Calculations on Nb₃In [Pm-3n] (pressure: 12 GPa) with GGA-PBEsol yield a volume of 17.1 Å3/atom. Experimentally, Nb3In (Pm-3n) at ambient pressure has a volume of 18.64 Å³/atom (diffraction).
With B3LYP+SOC, we obtain for CdIn₂GeSbAs₃ [Cm] (under uniaxial strain of -0.75% in the [010] direction) a volume of 29.8 Å3/atom.